- Hg3AsS4Br (space group P63mc): vdW-DF-cx a-axis length 7.471 Å, c-axis length 9.171 Å [experiment: a = 7.437, c = 9.347 Å (single crystal, 293 K, single-crystal X-ray diffraction)]
- L12 Al₃Sc: AM05 a-axis length 4.070 Å [experiment: a = 4.1 Å (Cu3Au type)]
- CsCdInTe3 (space group C2/c): RPBE a-axis length 13.148 Å, b-axis lattice constant 13.148 Å, c-axis length 25.490 Å, interaxial angle β 97.41 °
- Heusler AlCo₂Ti (space group Fm3̄m): optB88-vdW a-axis length 5.815 Å [experiment: a = 5.847 Å]
- Cs2AgF4 (space group Cmce): optB88-vdW a-axis length 14.433 Å, b-axis lattice constant 6.406 Å, c-axis length 6.405 Å
- rhombohedral Bi₂Te₃: vdW-DF3-opt2 a-axis length 4.417 Å, c-axis length 31.010 Å [experiment: a = 4.383, c = 30.487 Å (hexagonal)]
- Na3AlF6 (space group P21/c): revPBE a-axis length 5.586 Å, b-axis lattice constant 5.781 Å, c-axis length 9.808 Å, interaxial angle β 124.64 ° [experiment: a = 5.414 Å (monoclinic alpha phase, 295 K, P21/n setting, diffraction, on the paper's own axes)]
- K4Si23 (space group Pm-3n): PBE a-axis length 10.348 Å [experiment: a = 10.275 Å (clathrate I)]
- orthorhombic Bi₃CsSe₅ (space group Pnma): HSE06+D3 a-axis length 22.132 Å, b-axis lattice constant 4.082 Å, c-axis length 12.256 Å [experiment: a = 22.74, b = 4.171, c = 12.472 Å (293 K, diffraction, on the paper's own axes)]
- CaF2-type CoSi₂: LDA a-axis length 5.274 Å [experiment: a = 5.356 Å (CaF2 structure, 298 K)]
- orthorhombic RbSb (space group P2₁2₁2₁): PBE a-axis length 7.358 Å, b-axis lattice constant 7.500 Å, c-axis length 13.027 Å [experiment: a = 7.197, b = 7.315, c = 12.815 Å (diffraction, on the paper's own axes)]
- orthorhombic BrCuSe₃ (space group Pmna): r2SCAN a-axis length 14.393 Å, b-axis lattice constant 4.873 Å, c-axis length 7.541 Å [experiment: a = 14.363, b = 4.488, c = 7.696 Å (diffraction, on the paper's own axes)]